[r²SCAN] trigonal tellurium (P3_121, No. 152): V/N = 36 Å³ per atom [measured: volume 34.00 Å³/atom (diffraction)]